Simulation summary

Within GGA-PBE, tetragonal Ruddlesden-Popper Sr3Hf2O7 in I4/mmm (-2.4% uniaxial strain along [110]) is found to have a hole effective mass (harmonic mean over directions) of 1.415 m_0, a total energy per atom referenced to zero strain of 5.337 meV atom⁻¹ and a tension-positive uniaxial stress of -4.644 GPa.
Within r²SCAN+rVV10, hexagonal Pd6GeSi2 in P-62m is found to have an electronic DOS in a window of about ±0.2 eV centered on the Fermi energy of 0.202 states/eV per atom.
Within CHGNet 0.3.0 (machine-learned potential), WTi3CN3 in P3m1 (+0.5% uniaxial strain along [11-20]) is found to have a cell volume per atom of 10 Å^3/atom.
orthorhombic NaOH was studied in GGA-PBE, where its electron effective mass equals 0.49 m_0.
orthorhombic SiSe2 in Ibam was studied in r²SCAN+D3(BJ), where its calculated energy gap equals 2.0 eV. When SiSe2 (phase not stated) is measured, the band gap is 2.4 eV.
L12 PtNi3 (at 6 GPa) was studied in PET-OMat-S (machine-learned potential) (remark: without LO-TO splitting), where its highest optical phonon frequency at Γ equals 271 1/cm.
trigonal Ag2AuSn in P3m1 was studied in DFT-LDA, where its cell volume per atom equals 18 Å^3/atom.
tetragonal CdVO2S in P4/mmm was studied in GGA-PBE, where its electronic DOS in a window of about ±0.2 eV centered on the Fermi energy equals 0.293 states/eV per atom, its spin polarization near the Fermi level equals 70.88 % and its largest local spin magnetic moment μ_spin equals 0.893 μB.
Within PBE+D3(BJ), tetragonal ZnSnO2 in P4mm (at 1 GPa) is found to have an a-axis length of 3.861 Å, a lattice parameter c of 4.296 Å, a density of 5.604 g cm⁻³, an average nearest-neighbour interatomic distance of 2.066 Å, a minimum first-shell distance around O of 2.014 Å and a maximum first-shell bond length around oxygen of 2.222 Å.
HfSSe in P3m1 was studied in GW (G0W0 from PBE), where its calculated smallest valence-to-conduction band gap at the same k-point equals 2.403 eV.
Within HSE06 hybrid DFT, Cd2SnGeAs4 in C2 is found to have a calculated energy gap of 0.3 eV.
orthorhombic GaAlAsBi in I2_12_12_1 (-1% biaxial strain in the (001) plane) was studied in PBE0, where its calculated smallest valence-to-conduction band gap at the same k-point equals 1.296 eV.
monoclinic TiPt3Si3Ge in Pm (-2% uniaxial strain along [010]) was studied in GGA-PBE, where its maximum first-shell bond length around platinum equals 2.966 Å and its average strain perpendicular to the loading direction equals 0.662 %.
Within DFT-LDA, a two-dimensional (2D) nanosheet of SnSeTe (remark: without LO-TO splitting) is found to have a highest optical phonon frequency at Γ of 219 1/cm.
CsCl-type MgPd was studied in GGA-PBE, where its density equals 6.697 g cm⁻³, its average nearest-neighbour interatomic distance equals 2.761 Å, its a-axis length equals 3.188 Å and its average Pd-site bond length (8 nearest neighbors) equals 2.761 Å. In the lab, MgPd (Pm-3m) shows a = 3.16 Å (diffraction).
Within GGA-PBE, Cs2Sn4Cl5Br5 in Cm (+2.4% uniaxial strain along [100], other dimensions held) is found to have a calculated energy gap of 3.0 eV.